First-principles data

WMoS4 [C2/m], freestanding sheet, layer count 1 | DFT-LDA | calculated minimum direct band gap: 1.795 eV [expt.: bulk WMoS4 (alloy, P63/mmc): smallest direct gap = 1.92 eV (80 K, reflectance)]
ZnLaO2 [P4/mmm] | DFT (PBE) | density of states N(E) averaged over approximately EF ± 0.4 eV: 0.255 states/eV per atom